r2SCAN+rVV10 gives Rb$_2$AgBi in Cmcm, #63 an enthalpy of formation of -0.4 eV atom⁻¹.

DFT (r2SCAN) gives Ni$_2$In$_3$ in P$\bar{3}$m1, #164 an enthalpy of formation of -0.2 eV atom⁻¹. Experiment gives it a formation enthalpy of -103.6 kJ/mol, or -0.2147 eV/atom (298.15 K, experimental value quoted from Schmid).

DFT (r2SCAN) predicts that AlCrO$_3$ in R3c, #161 has an enthalpy of formation of -2.8 eV atom⁻¹.

DFT (r2SCAN) predicts that Ta2CuH3 in P4/nmm has an enthalpy of formation of -0.1 eV atom⁻¹.